crystal & symmetry & system & theory & remark & result & measured \\
\hline
(010) β-FeB surface & Pnma, no. 62 & 8.8 Å slab & rev-vdW-DF2 & doubtful: it includes the strain energy of another functional's geometry & surface energy 3.48 J/m2 & - \\
(110) tetragonal Fe$_4$Ni surface & I4/m, no. 87 & 13.5 Å slab & r²SCAN+rVV10 & - & net moment 2.48 μB/atom & - \\
tetragonal ordered NiS$_{0.5}$Se$_{0.5}$ & P4mm, no. 99 & free-standing 2D crystal, 3 layers thick & rev-vdW-DF2 & doubtful & cleavage energy 0.55 J/m2 & - \\
rhombohedral MnBi$_2$Te$_4$ & R$\bar{3}$m, no. 166 & lead on the manganese site (PbMn), 1/4 substitution & vdW-DF & - & calculated widest gap near the Fermi level 0.542 eV; calculated gap between filled and empty levels 0.542 eV & undoped MnBi2Te4 (R-3m): band gap 0.17 eV (single crystal, 30 K, infrared interband onset) \\
(11$\bar{2}$0) rhombohedral KO$_3$Br surface & R3m, no. 160 & 9.1 Å slab & DFT-PBE & - & mean distance to the nearest neighbour 1.913 Å; distance between the film's outermost nuclei 7.928 Å; shortest distance between two atoms 1.686 Å & - \\
D0a TaNi$_3$ & - & - & DFT-r2SCAN & - & volume 12.0 Å³/atom & volume 12.22 Å³/atom (diffraction) \\
zinc-blende InP & - & - & DFT (LDA) & - & longitudinal speed of sound in a polycrystal 4.876 km/s; transverse speed of sound in a polycrystal 2.629 km/s; elastic Debye temperature 299.6 K & longitudinal speed of sound 5.16 km/s, transverse speed of sound 3.1 km/s, Debye temperature 321 K (zincblende, 300 K) \\
ZrTiSi2 & Pmc21 & (010) surface, 15.5 Å film & DFT-PBEsol & - & density of states within about 0.2 eV of the Fermi level 0.635 states/eV per atom & - \\